Q: What does MGGAC give for trigonal InNbTaSi (P-3m1, trigonal)?
A: The near-Fermi-level density of states (DOS, window half-width ≈ 0.2 eV) is 0.573 states/eV per atom.

Q: What does HISS give for orthorhombic AgCuNi (Imma, orthorhombic) (at 4.5 GPa)?
A: The average volume per atom is 12.9 Å^3/atom.

Task: estimate the GGA-PBEsol result for tetragonal SiSeS (P4/mbm, tetragonal).
Answer: average volume per atom 18.4 Å^3/atom

Task: estimate the PET-OMAD-S (machine-learned potential) result for Ga2AlAs2P (P3m1).
Answer: E_form -0.38 eV atom⁻¹

Q: What does r²SCAN give for rhombohedral MgBa2B2O6 (R-3m, rhombohedral)?
A: The electron effective mass is 0.85 m₀.

Task: estimate the r²SCAN result for Mg4Zn3O7 (R3m) (-4.5% biaxial strain in the (11-20) plane, other dimensions held).
Answer: electron effective mass 0.41 m₀

Task: estimate the rVV10 result for monoclinic Pb2H2Cl4 (P2_1/c, monoclinic) (remark: without LO-TO splitting).
Answer: highest Γ-point phonon frequency 2118 cm⁻¹

Task: estimate the GGA-PBEsol result for rhombohedral Cu2Pd3 (R-3m, rhombohedral).
Answer: frequency of the lowest Γ-point optical mode (negative values denote imaginary frequencies) 61.39 cm⁻¹

Task: estimate the SevenNet-l3i5 (machine-learned potential) result for rhombohedral TlAgO2 (R-3m, rhombohedral) (+2.4% biaxial strain in the (11-20) plane).
Answer: average volume per atom 17.5 Å^3/atom

Q: What does HSEsol give for LuBr3 (P63/m)?
A: The calculated band gap E_g is 4.37 eV.

Task: estimate the SevenNet-l3i5 (machine-learned potential) result for CuGaOTe (P4/nmm) (remark: without LO-TO splitting).
Answer: highest Γ-point phonon frequency 485 cm⁻¹

Q: What does r²SCAN give for tetragonal In3AgSb2Se2 (P-4m2, tetragonal)?
A: The calculated band gap E_g is 0.00 eV.

Q: What does GGA-PBEsol give for tetragonal GaCdZnLiSe4 (I-4, tetragonal) (+2.25% biaxial strain in the (110) plane)?
A: The orientationally averaged effective hole mass (harmonic average) is 0.315 m₀, the energy difference ΔE with respect to the unstrained lattice is 5.917 meV atom⁻¹ and the mean in-plane stress (negative in compression) is 1.764 GPa.

Q: What does rVV10 give for orthorhombic CBr2Se4 (Pna2_1, orthorhombic)?
A: The average volume per atom is 27.0 Å^3/atom.
In the lab, it shows a volume of 26.82 Å³/atom (diffraction).

Q: What does GGA-PBEsol give for BaCaTi2O6 (Amm2) (-1.5% biaxial strain in the (010) plane)?
A: The orientationally averaged effective hole mass (harmonic average) is 1.223 m₀, the energy difference ΔE with respect to the unstrained lattice is 6.016 meV atom⁻¹ and the mean in-plane stress (negative in compression) is -5.175 GPa.

Q: What does r²SCAN give for monoclinic Mn3NaO6 (C2/m, monoclinic)?
A: The calculated band gap E_g is 0.00 eV.